Calculated properties

PBEsol predicts that Zn3In2Si3N8 (space group Pm) (-1% uniaxial strain along [100]) has a CBM effective mass of 0.22 m_e.
In the lab, SiO2 (P42/mnm) shows an optical gap of 8.75 eV (single crystal, 290 K, optical absorption threshold). PBEsol gives silicon(IV) oxide (space group Cc) a calculated minimum direct band gap of 5.602 eV.
PBEsol gives CSi7 (space group Cm) an average distance from the C site to its 4 nearest neighbors of 2.006 Å.
PBE gives Al2PAs (space group P-4m2) a bulk modulus K of 75 GPa.
HSE06@PBE predicts that SnGeSe2 (space group Cmc21) (+1.6% biaxial strain in the (100) plane) has a calculated band gap Eg of 0.49 eV.
PBE predicts that strontium cerium oxide (space group P3m1) (-2% biaxial strain in the (0001) plane) has an E_strain of 9.762 meV/atom and a ⟨σ∥⟩ (tension positive) of -4.922 GPa.
In the lab, unstrained V2O3 (R-3c) shows a volume of 9.86 Å³/atom (diffraction). PET-OMat-S (machine-learned potential) gives corundum-type divanadium trioxide (-1.5% uniaxial strain along [0001]) (remark: doubtful: it relaxed to a cell whose proportions differ from the given one's by over 8%) a volume per atom of 10.7 Å^3/atom.
PBEsol gives TaMoCo6 (space group P4/mmm) a net magnetization of 0.01 μB/atom.
MACE-MPA-0 (machine-learned potential) gives PtCu5 (space group C2/m) a bulk modulus K of 149 GPa.
PBE+D3(BJ) predicts that WSeTe (space group P-6m2) (+2% biaxial strain in the (0001) plane) has a volume per atom of 22.7 Å^3/atom.
PBE+U predicts that CsAgMnF6 (space group Imma) has a maximum site-projected spin moment of 3.600 μ_B.
PBEsol gives lithium tetrathiophosphate (space group I-42m) (at 5 GPa) a volume per atom of 17.1 Å^3/atom.